{"formula": "CaBi2Se4", "sg": "R-3m", "xc": "DFT-HSE06", "calculated Eg^dir [eV]": 1.31}
{"formula": "rhombohedral Nb₃W₅(112̄0) slab", "sg": "R3̄m", "xc": "DFT-r2SCAN", "surface energy per unit area [J/m2]": 3.05}
{"formula": "orthorhombic Rb₂CuTaSe₄", "sg": "Fddd", "xc": "DFT-r2SCAN", "atomic volume [Å³/atom]": 31.6, "measured": "volume = 31.01 Å³/atom (diffraction)"}
{"formula": "hexagonal Ba₂Mg₆Si₃", "sg": "P6̄2m", "xc": "DFT-r2SCAN", "formation enthalpy [eV atom⁻¹]": -0.27}
{"formula": "LaI", "sg": "P63/mmc", "case": "(10-10) surface", "xc": "DFT-r2SCAN", "H adsorption energy (r2SCAN) [eV]": -0.73, "S adsorption energy (r2SCAN) [eV]": -2.85, "r²SCAN adsorption energy difference ΔE_H* − ΔE_S* [eV]": 2.12}
{"formula": "Fe4Ir", "sg": "I4/m", "case": "(001) surface", "xc": "DFT-r2SCAN", "work function φ [eV]": 4.00}
{"formula": "monoclinic Ni₇MnTa₁₆O₄₈", "sg": "C2/m", "xc": "r²SCAN+U", "bulk modulus B0 [GPa]": 208}
{"formula": "Y2GeAs", "sg": "Cmcm", "case": "(010) surface", "xc": "DFT-r2SCAN", "work function φ [eV]": 3.84}